r²SCAN run on Hf2Nb2CN3 [P4/mmm], Mo substitutional on Hf (next to 6 N), sublattice concentration 1/8 (remark: doubtful) finished: substitution energy E_sub = 2.9 eV
r2SCAN+rVV10 run on GeI2 [P63mc], sheet, 2 layers finished: calculated direct gap E_g,dir = 2.516 eV; vs measured: bulk GeI2 (P-3m1): band gap 2.59 eV (optical measurement)
r2SCAN+SOC run on ZrTa2 [Fd-3m] finished: density of states within about 0.4 eV of the Fermi energy = 1.708 states/eV per atom
HSE run on BaIr2 [P4332], (001) slab, 8.4 Å thick film finished: density of states within about 0.2 eV of the Fermi energy = 0.478 states/eV per atom
HISS run on cubic perovskite BTO finished: average volume per atom = 12 Å³/atom; vs measured: volume 13.61 Å³/atom (diffraction)
HSE run on ZrTa2SiC4 [P3m1], Hf substituting for Zr, 1 in 4 finished: substitution energy E_sub = -0.1 eV
TM run on HfMn4Al [F-43m], Zn substitutional on Mn, sublattice concentration 1/16 finished: density of states within about 0.4 eV of the Fermi energy = 1.286 states/eV per atom, spin polarisation in the vicinity of the Fermi level = -6.24 %, total spin moment per cell = 29.94 μ_B, maximum local spin moment = 2.620 μ_B
HSE run on AuCoS2 [P63/mmc], (11-20) slab, 8.3 Å thick film finished: conduction band minimum below the vacuum level = 5.1 eV
r²SCAN run on Ga2Al4AsSb5 [P3m1], neutral Ga on the Al site (site 3 of 4), pure-element reservoirs, 36-atom supercell finished: energy of formation = 0.3 eV
mBEEF run on Ti3RhPt2 [P4/mmm] finished: density of states within about 0.2 eV of the Fermi energy = 1.057 states/eV per atom
SCAN+rVV10 run on TiTeSe2 [Pm] (remark: doubtful: it includes the strain energy of another functional's geometry) finished: formation energy referenced to the P21/m phases of TiSe3 and TiTe3 = 8.884 meV per atom
r2SCAN+D3(BJ) run on GaAl3P3Bi [R3m] finished: average volume per atom = 23 Å³/atom
MACE-MPA-0+D3(BJ) (machine-learned potential) run on HgZn6S5Se2 [R3m], neutral Se on the S site (site 2 of 5), pure-element reservoirs, 42-atom supercell finished: energy of formation = 0.4 eV
HSE03 run on Ni3PtTiSi3 [Cmm2] finished: density of states within about 0.4 eV of the Fermi energy = 0.338 states/eV per atom
r²SCAN run on Hg8STe7 [Fmm2], V substituting for Hg (site 2 of 4), 1 in 16 finished: substitution energy E_sub = -0.1 eV
WC run on Ir2AuZn3 [P4/mmm], (110) slab, 6.5 Å thick film finished: density of states within about 0.2 eV of the Fermi energy = 0.635 states/eV per atom
DFT-LDA run on SrGaSiH [P3m1], (11-20) slab, 6.2 Å thick film finished: E_vac − E_F = 4.1 eV
MS1 run on La2H5 [I41/amd], (110) slab, 9.7 Å thick film (remark: doubtful: it includes the strain energy of another functional's geometry) finished: surface energy σ = 0.8 J m-2
r²SCAN run on K2VFCl4 [P4/mmm], Hf substituting for V, 1 in 4 finished: unit cell dimension a = 7.264 Å, c lattice constant = 3.989 Å, ⟨d⟩ from the doped site to its 2 NNs = 2.000 Å, relative change in mean atomic volume = 2.800 %
r²SCAN run on Y2SnC [P63/mmc], (11-20) slab, 7.2 Å thick film finished: surface energy σ = 1.2 J m-2
r²SCAN run on Zr2Co12GaSi6 [Pm], close pair finished: pair interaction energy (negative = attractive) = 0.521 eV
r²SCAN run on La8AgGa2 [P-1], neutral Ga vacancy defect, pure-element reservoirs, 33-atom supercell finished: energy of formation = 1.8 eV
HSEsol run on NbMoCo4 [P-3m1] finished: calculated band-gap energy = 0.0 eV
GGA-PBEsol run on B2 WMo [Pm-3m], vanadium substitutional on W, sublattice concentration 1/16 finished: density of states within about 0.4 eV of the Fermi energy = 0.538 states/eV per atom
GGA-PBEsol run on D019 MoCo3 [P63/mmc], Ga substitutional on Co, sublattice concentration 1/18 finished: substitution energy E_sub = 0.1 eV
mBEEF run on TiTaV2O6 [R3], neutral Ti-on-V antisite (site 2 of 2), 40-atom cell, from the pure elements (remark: doubtful: it includes the strain energy of another functional's geometry) finished: energy of formation = -0.7 eV
HSE run on Ga2PSb [Cm], (010) slab, 6.1 Å thick film finished: calculated direct gap E_g,dir = 0.996 eV
HSE run on Zr2ZnIn [Pmmm], (110) surface, 5.0 Å film (remark: doubtful: it includes the strain energy of another functional's geometry) finished: surface energy σ = 1.5 J m-2
HSE03 run on CoPt2O6, thin film exposing the (10-10) face, roughly 13 angstroms thick, using the ordered phase's crystallographic axes, outermost oxygen atoms replaced by selenium (remark: doubtful: this k-mesh is coarse for a metal) finished: E_vac − E_F = 5.8 eV
r2SCAN-L run on ruthenium diboride [Pmmn], Ga substitutional on Ru, sublattice concentration 1/8 finished: substitution energy E_sub = 3.3 eV
GGA-PBEsol run on ZrPd14In [P4/mmm], neutral Zr on the Pd site (site 2 of 5), 32-atom host supercell finished: density of states within about 0.4 eV of the Fermi energy = 0.900 states/eV per atom
HSE run on Ti12Zn3Sn [Im-3m] (remark: doubtful: it includes the strain energy of another functional's geometry) finished: formation energy referenced to the Pm-3m phases of Ti3Sn and Ti3Zn = -3.848 meV per atom